r²SCAN+rVV10 predicts that the cubic AlSb (3 3 1) surface (remark: may be polar) has a surface energy of 0.98 J m-2.

HSE06 predicts that La2Ti3O8I2 (Pbcn) has a computed VBM–CBM gap of 2.99 eV.

r²SCAN predicts that Ni9O10 (P-1, #2) has a density of 6.50 g/cc, an E_hull (compound itself excluded from the hull) of 34 meV per atom and an atomisation energy per atom of 4.83 eV atom⁻¹.

r²SCAN gives SnIn2ZnP4 (I-42m, #121) a −ΔE_rxn for O2 uptake of 6.40 eV per molecule and a gravimetric O2 uptake in the first step of 23.8 %.

When YPb3 (Pm-3m) is measured, the volume is 27.89 Å³/atom (diffraction). r²SCAN predicts that YPb3 (Pm-3m) has a mean atomic volume of 28.7 Å^3/atom.

r²SCAN predicts that MnCo3Ge2 (P-3m1) has a largest atom-resolved magnetic moment of 3.29 Bohr magnetons, a saturation magnetization of 1.01 T, a magnitude of the spin polarization at the Fermi level of 57 % and an E(lowest non-FM order) − E(FM) of 58 meV per magnetic atom.

a thermal average over PBEsol's bands (fitted to HSE06's) gives chalcopyrite SnCdP2 (carriers: electrons) an electron conductivity effective mass (HSE06) of 0.093 m_0.

r²SCAN+U gives AgVO2(SeO3) (Pbcm) a magnetization M of 0.00 μB/atom.

r²SCAN predicts that CaB2C6 (Amm2, #38) has a magnetization M of 0.00 μB/atom.

r²SCAN gives ZrBa6S8 (Fm-3m, #225) a mean atomic volume of 33.2 Å^3/atom.

r²SCAN gives the Al2NbTi3C2 (10-11) surface (P3m1, #156) a surface energy of 2.32 J m-2.

r²SCAN predicts that W4TaSi10 (I4/mmm, #139) has a density of 9.74 g/cc, an E_hull (compound itself excluded from the hull) of 16 meV per atom, an atomisation energy per atom of 6.09 eV atom⁻¹ and a DOS at the Fermi level of 0.14 per eV per atom.